2H-CuAlO2 (space group P63/mmc), -1.5% uniaxial strain along [1-100] / MS-B86bl / volume: 10.0 Å³/atom; vs measured: unstrained CuAlO2 (P63/mmc): volume = 9.99 Å³/atom (diffraction)